* BiSb3SeTe5 (Cm): PBEsol0 calculated widest DOS gap near the Fermi level EF 0.781 eV, calculated energy of the lowest unoccupied state relative to the highest occupied state 0.781 eV
* zinc tin antimonide (ZnSnSb2), slab model of the (110) surface, about 9 Å thick: PBEsol electron affinity χ 4.48 eV
* TaZrS4 (P2/m), sheet, 2 layers: PBE+D3(BJ) work function Φ 5.23 eV
* ScIn3O6 (R3): PBEsol a 5.457 angstrom, unit-cell edge length c 14.49 angstrom, ρ_calc 6.473 g/cm³, average distance from each atom to its closest neighbor 2.101 angstrom, mean interatomic distance between indium and its 6 nearest neighbouring atoms 2.195 angstrom
* chalcopyrite CdSiAs2 (I-42d), In substituting for Cd, 1 in 8: r²SCAN a 5.956 angstrom, unit-cell edge length c 10.90 angstrom, mean dopant-site bond length (CN = 4) 2.672 angstrom, atomic volume change ΔΩ/Ω0 0.772 %
* palladium ditelluride (PdTe2) (Pa-3), Br dopant on a Te site (Br_Te), 12.5% Br: PBE a 6.686 angstrom, mean dopant-site bond length (CN = 4) 2.915 angstrom, atomic volume change ΔΩ/Ω0 -0.190 %
* GaAlO3(0001) (R-3), 8.9 Å film: WC electron affinity χ 3.20 eV
* ordered Sn0.5Si0.5O2(0 1 0) (Cmmm), 13.0 Å film: PBE γ_surf 1.03 J/m²
* ordered Sn0.25Si0.75(1 0 0) (Fmm2), 8.1 Å film, hydrogen-capped: PW91 electron affinity χ 3.61 eV
* 3R-copper indium oxide, Ti dopant on an In site (Ti_In), 1 in 7: PBEsol (remark: doubtful) total spin moment per cell 0.003 Bohr magnetons, maximum local spin moment 0.001 Bohr magnetons
* cubic tantalum carbide(0 0 1), 11.1 Å film: PBE (remark: doubtful: it includes the strain energy of another functional's geometry) γ_surf 1.54 J/m² [observed: TaC (phase not stated): mean surface energy 1.29 J/m² (1373 K)]
* cadmium pyrovanadate (Cd2V2O7) (C2/m), (1 1 0) facet, 5.5 Å film: r²SCAN γ_surf 0.57 J/m²
* ordered HfSn0.5Si0.5O4 (I-4m2), Sb dopant on a Si site (Sb_Si), 1 in 4: PBE calculated widest DOS gap near the Fermi level EF 2.377 eV, calculated energy of the lowest unoccupied state relative to the highest occupied state 0.000 eV
* indium antimonide (InSb), slab model of the (110) surface, about 14 Å thick, with N for the outermost Sb: LDA work function Φ 4.82 eV
* hexagonal InGaO3(10-10) (P6_3/mmc), 11.5 Å film: PBEsol electron affinity χ 4.99 eV
* TiTaSi4 (Amm2), neutral Si on the Ti site (Si_Ti), 30-atom cell: r²SCAN average DOS within approximately ±0.4 eV of the Fermi level 0.334 states/eV per atom
* TiTaNbC3 (P3m1): PW91 E_form -0.77 eV per atom
* rutile zinc fluoride(1 1 0) (P4_2/mnm), 13.6 Å film: PET-OMAD-S (machine-learned potential) γ_surf 0.47 J/m²
* arsenic triselenide (As2Se3) (C2/m), 2D sheet, 1 layer: PBE+D3(BJ) energy of cleavage 0.49 J/m²
* lithium hexafluoroplatinate(IV) (Li2PtF6) (P4_2/mnm), (0 0 1) facet, 9.2 Å film: PET-MAD-S 1.6 (machine-learned potential) γ_surf 0.42 J/m²
* ordered Cd0.5Zn0.5O(11-20) (P3m1), 6.8 Å film: LDA calculated Eg (direct) 0.893 eV
* ordered W0.6Mo0.4N (P-6m2), neutral O interstitial (O_i), 40-atom cell: PBEsol largest displacement magnitude among host-lattice atoms 0.324 angstrom
* YSc5In2N8 (R3m), Si dopant on a N site (Si_N) (site 7 of 8), 1 in 24: r²SCAN substitution energy E_sub 5.77 eV
* MnCoNi2 (Pmmm): MEAM (force field) volume 11.3 Å³/atom
* Li2Mg (Cmcm), neutral Mg vacancy (V_Mg), 36-atom cell, Li-rich: rSCAN (remark: doubtful: it includes the strain energy of another functional's geometry) E_form 0.54 eV
* Fe3Co(1 0 0) (Pmma), 7.9 Å film: PBEsol average distance from each atom to its closest neighbor 2.406 angstrom, film thickness measured between the outermost atomic centers 5.989 angstrom, min. internuclear distance 2.360 angstrom
* Ga6P2As3Sb (P3m1), neutral P-on-Ga antisite (site 5 of 6), 36-atom cell, from the pure elements: MACE-MPA-0 (machine-learned potential) E_form 2.11 eV
* Heusler MnCo2Ge, Ni dopant on a Co site (Ni_Co), 25% Ni: PW91 (remark: doubtful: the average over energy may be far from the value at the Fermi level itself, and can even change the other way) DOS spin polarization near EF 5.60 %
* trigonal Te (P3121), (0001) surface, 9.9 Å film: MS2 (remark: doubtful: it includes the strain energy of another functional's geometry) γ_surf 0.41 J/m²
* ordered CuGa0.5Al0.5O2 (P-3m1), Pb dopant on a Ga site (Pb_Ga), 1 in 4: revPBE calculated widest DOS gap near the Fermi level EF 0.384 eV, calculated energy of the lowest unoccupied state relative to the highest occupied state 0.000 eV [observed: undoped CuGa0.5Al0.5O2 (alloy, R-3m): band gap 2.84 eV (optical absorption)]
* Bi2Te2Se (R-3m), 2D sheet, 1 layer: PBE0@PBE electron affinity χ 4.05 eV
* ordered K0.5Na1.5Te (P-4m2): LDA volume 33.0 Å³/atom